Calculated properties

Sr2CdReO6 (space group Fm-3m); PBE; volume per atom: 14.4 Å³/atom
MnZnSe2 (space group R3m); MACE-MPA-0 (machine-learned potential) (remark: not the ground state); volume per atom: 24.9 Å³/atom
HfTa2C3 (space group P-3m1); revTPSS; volume per atom: 11.4 Å³/atom
Ni2AuCuSn4 (space group P2/m); SevenNet-l3i5 (machine-learned potential); volume per atom: 19.4 Å³/atom
Co4InBi (space group P-6m2), at 6 GPa; PET-OMat-S (machine-learned potential); volume per atom: 14.0 Å³/atom
Al2CO (space group P-6m2); SevenNet-0+D3(BJ) (machine-learned potential); volume per atom: 10.4 Å³/atom
InS (space group I4/mcm); r²SCAN; volume per atom: 25.6 Å³/atom [expt.: InS (Pnnm): volume 23.29 Å³/atom (diffraction)]
Fe2CoPt (space group Pmm2); PBE; volume per atom: 12.7 Å³/atom